Crystal; Symmetry; Case; Method; Result; expt.
double perovskite Ba2ScSbO6; -; -; r2SCAN; computed smallest valence-to-conduction band separation at the same k-point 4.24 eV; band gap 4.2 eV (powder, diffuse reflectance)
ScMnCo4Al2; P4/mmm, no. 123; double counting: fixed, bands: r2scan, kelvin: 600; r²SCAN+DMFT at 600 K with a fixed double counting; "relative change in ρ at one-tenth of the assumed scattering rate 34 %; electronic contribution to the thermal conductivity of the paramagnetic phase at 600 K (DMFT) 6.0 W/(m K)"; -
HfZrCu2; P1, no. 1; -; r2SCAN; "r²SCAN fraction of the positive part of CTE(300 K) compensated by modes with γi < 0 0.00 %; r2SCAN full-QHA average linear CTE at 300 K 11.2 ppm/K; thermally induced film stress on silicon per unit temperature difference (from the r2SCAN expansion coefficient) 1.44 MPa/K"; -
BiGe3O8; Immm; -; r2SCAN; magnetization M 0.00 μ_B/atom; -
Nb2In7N; P-3m1, no. 164; -; r2SCAN; "crystal density 7.64 g/cm^3; formation energy with respect to competing phases 64 meV/atom; cohesive energy per atom 3.70 eV per atom; DOS at EF 0.43 per eV per atom"; -
YAsO3; P41212, no. 92; -; r²SCAN+rVV10; magnetization M 0.00 μ_B/atom; -
In3SbO6; R-3, no. 148; -; r2SCAN; compression modulus 152 GPa; -
NbGe2; I4/mmm, no. 139; spin-restricted; r2SCAN; formation energy per atom -0.25 eV per atom; NbGe2 (hexagonal, P6222): formation enthalpy -87.1 kJ/mol, or -0.301 eV/atom (298 K, derived from disproportionation temperature and thermodynamic data)
RaCdSiS4; Ama2, no. 40; -; r²SCAN+rVV10; magnetization M 0.00 μ_B/atom; -
Sc2GaAl5; P4/mmm; -; r²SCAN+rVV10; mean atomic volume 16.9 A^3/atom; -
AuGa(011); Pnma, no. 62; -; PBEsol; work function 4.38 eV; -
TiFe4CoAl2; R3m, no. 160; -; r2SCAN; formation energy per atom -0.23 eV per atom; -
Ti5ReOs4; R-3m; -; r2SCAN; magnetization M 0.00 μ_B/atom; -
Be12AlB6; C2/m; -; r2SCAN; "lowest of the three principal plasma energies 5.73 eV; intermediate-to-maximum principal plasma frequency ratio 1; flat-surface solar absorptance 30 %; luminous transmittance in daylight (10 nm film) 81 %; plasmonic figure of merit −ε′/ε″ at 633 nm 3.60; spectral reflectance at 633 nm 85 %"; -
VMo4GeB2; I4/mcm, no. 140; -; isotropic Eliashberg theory in r²SCAN; Tc (isotropic Migdal–Eliashberg) 2.6 K; -
delafossite AgAlO2; R-3m; -; r²SCAN+rVV10; magnetization M 0.00 μ_B/atom; -
Hg4ZnAs2Cl4; I-4, no. 82; -; HSE06; computed smallest valence-to-conduction band separation at the same k-point 3.06 eV; -
Fe2TiSi; Fm-3m, no. 225; -; r2SCAN; formation energy per atom -0.53 eV per atom; -
ScW2C3; P63/mmc; -; PBEsol; "shear modulus μ 179 GPa; Young's modulus 447 GPa"; -
PtTi4N3; P63/mmc, no. 194; -; r2SCAN; "crystal density 8.03 g/cm^3; formation energy with respect to competing phases 32 meV/atom; cohesive energy per atom 6.53 eV per atom; DOS at EF 0.48 per eV per atom"; -
Cs2CdGeTe4(012); Fddd, no. 70; -; r²SCAN+rVV10; surface energy γ 0.18 J/m^2; -
TlIn8Pb2; I4/mmm, no. 139; -; r2SCAN; DOS at EF 0.447 per eV per atom; -
Gd2MnAl3; R-3m, no. 166; -; r2SCAN; magnetization M 1.96 μ_B/atom; -
FeCo2Ni3; Cmmm, no. 65; -; r2SCAN; "shear modulus μ 92 GPa; Young's modulus 242 GPa"; -